DFT results

Crystal	Symmetry	Case	Theory	Remark	Result	experiment
TaGe2	#180	-	DFT-PBEsol	-	mean density of states in a window of roughly ±0.2 eV centred on E_F 0.380 states/eV per atom	-
PtPdZn2	#47	(110) face, thickness t = 6.6 Å	PET-MAD-S 1.6 (machine-learned potential)	-	surface energy γ 1.4 J/m2	-
RuGe	#221	(110) face, thickness t = 12.9 Å	DFT-PBE	-	surface energy γ 1.3 J/m2	-
PtNi2	#139	-	DFT (LDA)	doubtful	spin polarization near E_F -50.01 %	-
ordered Hg0.75Zn0.25Se0.5Te0.5	#8	(010) face, thickness t = 8.7 Å	DFT-PBEsol	-	ionization potential (IP) 5.1 eV	-
CrCS	#31	(100) face, thickness t = 5.8 Å	DFT-PBEsol	doubtful: the cells may differ in a second way, such as a distortion that only some of them made, so their differences needn't come from the stated change	mean density of states in a window of roughly ±0.2 eV centred on E_F 0.321 states/eV per atom; spin polarization near E_F 44.67 %; max. atomic spin moment m_s 1.409 Bohr magnetons	-
SrCa2F6	#139	-	PET-MAD-S 1.6 (machine-learned potential)	-	G_VRH 40.58 GPa; polycrystalline Young's modulus (Hill) 104.4 GPa; C11 131.1 GPa; C12 62.61 GPa; C13 47.37 GPa; C33 155.3 GPa	-
tetragonal ZrO2	-	neutral interstitial oxygen, supercell of 48 atoms, under oxygen-rich conditions	DFT-PBEsol	-	defect formation energy 1.8 eV	-
MgPb3I8	#10	2D sheet, 2 ML	PBE+D3	-	calculated minimum direct band gap 2.583 eV	-
VGeSn	#43	(010) face, thickness t = 4.5 Å	DFT-PBEsol	-	magnetic moment 0.0 μB per atom	-
Re3Se4Cl	#2	2D sheet, 2 ML	HSE06@PBE	-	calculated minimum direct band gap 2.024 eV	-
zinc blende BN	-	(110) face, thickness t = 3.8 Å	HSE06@PBE	-	ionization potential (IP) 7.2 eV	-
In2AlP2As	#44	(100) face, thickness t = 6.2 Å	HSE06@PBE	-	calculated band gap E_g 1.3 eV	-
Al3AsSb2	#115	neutral interstitial hydrogen, 24-atom host supercell	B3LYP	doubtful	total magnetization of the cell 0.000 Bohr magnetons; max. atomic spin moment m_s 0.000 Bohr magnetons	-
In3GaAl2As2Sb4	#5	-	DFT (LDA)	doubtful: it includes the strain energy of another functional's geometry	formation energy 0.0 eV per atom	-
GeSi2N4	#6	sulfur dopant on a nitrogen site (site 4 of 8), x_S = 12.5%	DFT-PBEsol	-	lattice parameter a 8.180 Å; b lattice parameter 3.028 Å; c-axis lattice parameter 7.807 Å; average distance from the dopant site to its 3 nearest neighbors 2.156 Å; relative variation of the volume per atom 10.09 %	-
α-RbAlF4	P4/mbm	(100) surface, 10.4 Å film	DFT-HSE06	-	calculated minimum direct band gap 7.946 eV	-
rutile-type SiO2	-	(001) face, thickness t = 16.2 Å	DFT-PBE	-	mean nearest-neighbour distance 1.738 Å; vertical distance between the film's topmost and bottommost nuclei 15.06 Å; shortest interatomic contact 1.675 Å	-
wurtzite MgTe	#186	(10-10) face, thickness t = 12.0 Å	DFT (LDA)	doubtful: it includes the strain energy of another functional's geometry	surface energy γ 0.4 J/m2	-
SrCu2Sb2	#129	neutral missing antimony atom (5-fold site), relative to the pure elements, supercell of 30 atoms	PET-MAD-S 1.6 (machine-learned potential)	-	defect formation energy 2.8 eV	-
δ′-NbN	P63/mmc	(10-10) surface, 10.2 Å film	r²SCAN+rVV10	doubtful: it includes the strain energy of another functional's geometry	surface energy γ 2.8 J/m2	-
ordered W0.5Mo0.5SSe	#6	-	rev-vdW-DF2	-	G_VRH 38.42 GPa; polycrystalline Young's modulus (Hill) 92.95 GPa; Hill-averaged Poisson ratio 0.210	-
LaYO2H2	P4/nmm	-	vdW-DF-cx	doubtful: it includes the strain energy of another functional's geometry	mixing enthalpy with respect to P4/nmm LaOH and P4/nmm YOH 21.72 meV per atom	-
MoSeTe	#187	neutral antisite selenium on the tellurium sublattice, relative to the pure elements, supercell of 24 atoms	PET-OMat-S (machine-learned potential)	doubtful: it includes the strain energy of another functional's geometry	defect formation energy -0.7 eV	-
Pb2SnTiO6	#99	-	DFT-PBEsol	-	lattice parameter a 5.614 Å; c-axis lattice parameter 4.175 Å	-
Si4C3Ge	#25	neutral missing germanium atom, 32-atom host supercell	DFT (LDA)	-	mean density of states in a window of roughly ±0.4 eV centred on E_F 0.082 states/eV per atom	-
SnC3Si12	#119	-	DFT-r2SCAN	-	cell volume per atom 17 Å³/atom	-
In3NPAs	#156	neutral missing arsenic atom, 24-atom host supercell	DFT-r2SCAN	-	average outward movement of the atoms coordinating the defect site -0.177 Å; largest displacement magnitude among host-lattice atoms 0.318 Å	-
spinel CdIn2O4	-	-	PBEsol+D3(BJ)	-	cell volume per atom 14 Å³/atom	volume 13.75 Å³/atom (diffraction)
2H-SnS2	#164	2D sheet, 1 ML	HSE06@PBE	-	ionization potential (IP) 7.3 eV	SnS2 (P-3m1): ionisation energy 6.54 eV
ordered Sn0.5Ge0.5O2	-	film, in (100) orientation,, ~10 Å slab cut parallel to the {110} planes of the tetragonal parent structure	DFT-PBEsol	-	ionization potential (IP) 7.8 eV	-
CuAg3I4	#215	-	DFT-PBE	-	bulk modulus B_0 28 GPa	-